1. B2 CoAl in Pm-3m: EAM (force field) mean atomic volume 13.1 A^3/atom
2. polar orthorhombic ZrO2, +3% uniaxial strain along [010]: rigid-ion Morse (force field) mean atomic volume 11.6 A^3/atom; vs expt.: unstrained ZrO2 (Pca21): volume = 11.28 Å³/atom (diffraction)
3. trigonal Ni5Cu3In4 in P3m1, -1% uniaxial strain along [0001]: GGA-PBEsol mean atomic volume 13.6 A^3/atom
4. monoclinic PdCo3Si4 in Pm: revPBE mean atomic volume 12.8 A^3/atom
5. Sr2HfRuO6 in P4/mmm: DFT-LDA (remark: doubtful) mean atomic volume 12.5 A^3/atom
6. hexagonal WP in P-6m2: GGA-PBE mean atomic volume 14.6 A^3/atom; vs expt.: WP (Pnma): volume = 14.39 Å³/atom (diffraction)
7. rhombohedral Ga3AlO6 in R3, +3.6% uniaxial strain along [11-20]: SevenNet-l3i5 (machine-learned potential) mean atomic volume 9.9 A^3/atom
8. Ga2PAs in P3m1, +1.6% biaxial strain in the (0001) plane: GFN1-xTB (tight binding) mean atomic volume 23.8 A^3/atom